First-principles data

compound & symmetry & system & functional & remark & result & observed \\
\hline
WNiSr2O6 & I4/m & - & HSE & not the ground state & largest atomic spin magnetic moment 1.737 Bohr magnetons & ordered moment 1.9 μB (tetragonal B-site ordered double perovskite, for Ni, 1.5 K, neutron powder diffraction) \\
PtSnTe4 & C2/m & - & GGA-PBE & - & electronic DOS in a window of about ±0.2 eV centered on the Fermi energy 0.421 states/eV per atom & - \\
ordered GaSe0.875S0.125 & P3m1 & - & PBE+D3(BJ) & - & unit-cell edge length a 3.758 Å; lattice constant c 31.69 Å & - \\
R8 Ge & - & - & r²SCAN & - & electronic DOS in a window of about ±0.4 eV centered on the Fermi energy 0.101 states/eV per atom & - \\
Bi2Te3 & R-3m & sheet, number of layers: 3 & PBE+D3(BJ) & - & cleavage energy E_cl 0.45 J m-2 & - \\
MoSeTe & P63mc & sheet, 3 layers & LDA & doubtful & ionization potential 5.71 eV & - \\
body-centered tetragonal In & - & - & r²SCAN & - & c-axis resistivity scaling figure of merit (ρ_0λ) 7.237 10⁻¹⁶ Ω m² & - \\
TaSnS2 & P63/mmc & (11-20) surface, 6.6 Å film & GGA-PBEsol & - & work function Φ 4.23 eV & - \\
NiAs-type CrTe & P63/mmc & (11-20) surface, 8.1 Å film & LDA & - & total magnetic moment per atom 1.68 μ_B/atom & - \\
HfTi2N3 & Immm & - & PET-OMAD-S (machine-learned potential) & - & B_0 255 GPa & - \\
ordered Ga0.5Al0.5N & P3m1 & C-for-N substitution (CN) (site 6 of 6), 1 in every 24 substituted & PET-OMat-S (machine-learned potential) & - & substitution energy 3.56 eV & - \\
NbMoN2 & P-6m2 & neutral Nb vacancy (VNb), 36-atom cell, chemical potentials of the pure elements & GGA-PBEsol & doubtful: it includes the strain energy of another functional's geometry & E_f 0.88 eV & - \\
ordered Hf0.5Ti0.5O2 & P21/m & neutral O vacancy (VO) (2-fold site), 24-atom cell, chemical potentials of the pure elements & GGA-PBE & - & E_f 5.47 eV & - \\
CuPt-ordered In0.5Al0.5P & - & - & MACE-MPA-0+D3(BJ) (machine-learned potential) & - & average volume per atom 22.9 Å^3/atom & - \\
ScInO3 (100) & C2/m & thickness t = 23.0 Å & GGA-PBEsol & - & surface energy per unit area 0.99 J m-2 & - \\
CaF2-type NiSi2 (111) & - & thickness t = 12.5 Å & LDA & doubtful: it includes the strain energy of another functional's geometry & surface energy per unit area 1.27 J m-2 & - \\